PBEsol gives HfSn3O8 in C222 a volume of 13.8 Å³/atom.

PBE+D3(BJ) predicts that Bi2Te3 in R-3m (-0.5% biaxial strain in the (0001) plane) has a volume of 33.3 Å³/atom. As measured, unstrained Bi2Te3 (R-3m) has a volume of 33.87 Å³/atom (diffraction).

PBE predicts that HfZrSi2O8 in I-4m2 (-0.8% biaxial strain in the (001) plane) has a volume of 11.0 Å³/atom.

MACE-MPA-0 (machine-learned potential) predicts that ZrN in P63/mmc, hexagonal has a volume of 12.6 Å³/atom. Experiment gives ZrN (Fm-3m) a volume of 11.99 Å³/atom (diffraction).

PET-MAD-S 1.6 (machine-learned potential) predicts that Sc6InN7 in Immm, orthorhombic (-4.5% [010] uniaxial strain) has a volume of 11.2 Å³/atom.

PBE predicts that ordered GaAs0.5Sb0.5 in Pmc21, orthorhombic (+1% [100] uniaxial strain) has a volume of 26.9 Å³/atom.

PBE predicts that Ba2SrTi3O9 in Pmm2, orthorhombic has a volume of 13.1 Å³/atom.

PET-OMat-S (machine-learned potential) gives ordered HgS0.5Se0.5 in P3m1, trigonal (+2% [0001] uniaxial strain) a volume of 29.1 Å³/atom.